| formula | symmetry | theory | average volume per atom [A^3/atom] | observed |
|---|---|---|---|---|
| Cu3MnRh4O9 | P-6m2 | r2SCAN+U | 12 | - |
| Ca1 Cl2 | P4_2/mnm | r²SCAN | 28 | Ca1 Cl2 (Pnnm): volume 28.09 Å³/atom (diffraction) |
| Br32 Cd17 | R-3 | r2SCAN+rVV10 | 27 | - |
| Cr1 Pt8 W3 | Cmmm | r²SCAN | 15 | - |